Calculated properties

We ran DFT-r2SCAN on Hf₂CN (Pmm2) and found that its cell volume per atom is 12.0 Å3/atom. When MgTi₂O₄ (Cmcm) (-3% equibiaxial strain in (001)) is calculated with GFN1-xTB (tight binding), the cell volume per atom is 8.4 Å3/atom. We ran SevenNet-0 (machine-learned potential) on Mg₂Ge₂P₃As (Pm) (uniaxially strained by -3% along [001]) and found that its cell volume per atom is 23.3 Å3/atom. When Ca4Ag3Ge (R-3m) is calculated with DFT-r2SCAN, the cell volume per atom is 24.6 Å3/atom. When Gd₂AgZn (P4/mmm) (+2% equibiaxial strain in (001)) is calculated with DFT-HSE06, the cell volume per atom is 24.8 Å3/atom. In the lab, Gd3SbO3 (C2/m) at ambient pressure shows a volume of 19.30 Å³/atom (293 K, diffraction). We ran DFT-r2SCAN on Gd₃SbO₃ (C2/m) (under 10 GPa pressure) (remark: not the ground state) and found that its cell volume per atom is 17.7 Å3/atom. We ran DFT-HSE06 on MnFe₈Co₃Pd₄ (P4mm) (remark: doubtful) and found that its cell volume per atom is 13.4 Å3/atom. As measured, CaMoO4 (I41/a) at ambient pressure has a volume of 12.99 Å³/atom (298 K, diffraction). When calcium molybdenum oxide (CaMoO₄) (I4₁/a) (under 16 GPa pressure) is calculated with DFT-HSE06, the cell volume per atom is 11.4 Å3/atom. We ran rev-vdW-DF2 on Re₂VS₄Se₂ (P3m1) and found that its cell volume per atom is 19.2 Å3/atom. When Y₃BiO₆ (R3̄) is calculated with DFT-PBEsol, the cell volume per atom is 15.3 Å3/atom. When HfPdAu (I4mm) is calculated with r²SCAN+rVV10, the cell volume per atom is 17.3 Å3/atom. In experiments on Cr2B3 (Cmcm), the volume is 8.10 Å³/atom (diffraction). We ran DFT-PBEsol on Cr₂B₃ (Cmcm) and found that its cell volume per atom is 7.6 Å3/atom. When ditantalum silicide (Ta₂Si) (I4/mmm) is calculated with vdW-DF, the cell volume per atom is 17.1 Å3/atom. When Ta7Co6 (R-3m) is calculated with SevenNet-l3i5 (machine-learned potential), the cell volume per atom is 14.4 Å3/atom. Experiment gives unstrained AgGaO2 (Pna21) a volume of 13.59 Å³/atom (293 K, diffraction). We ran DFT-PBEsol on AgGaO2 (Pna21) (+1% biaxial strain in the (100) plane) and found that its cell volume per atom is 13.5 Å3/atom. When MnBi₂FeO₆ (R3̄) is calculated with DFT-r2SCAN, the cell volume per atom is 11.9 Å3/atom. We ran DFT-HSE06 on MoWCoNi₂Si₄ (C2) (under 16 GPa pressure) and found that its cell volume per atom is 12.8 Å3/atom. Experiment gives ZnS (P63mc) a volume of 19.81 Å³/atom (diffraction). When 9R-zinc(II) sulfide is calculated with CHGNet 0.3.0 (machine-learned potential), the cell volume per atom is 20.3 Å3/atom. When YRh2Zn3 (P6/mmm) is calculated with vdW-DF-cx, the cell volume per atom is 16.3 Å3/atom. We ran DFT-PBEsol on Al₅PAs₄ (Imm2) and found that its cell volume per atom is 22.4 Å3/atom. We ran DFT-r2SCAN on HfRhNiZn (I4̄m2) and found that its cell volume per atom is 14.4 Å3/atom. Measurements on C10H6F6N2O2 (P-1) at ambient pressure find a volume of 10.64 Å³/atom (294 K, diffraction). We ran r²SCAN+D3(BJ) on C₁₀H₆F₆N₂O₂ (P1̄) (under 6 GPa pressure) and found that its cell volume per atom is 8.1 Å3/atom. When Hf4Pt3Au (Pm) is calculated with DFT-r2SCAN, the cell volume per atom is 19.0 Å3/atom. We ran r²SCAN+rVV10 on Ba₆CaAu (I4/mmm) and found that its cell volume per atom is 50.1 Å3/atom.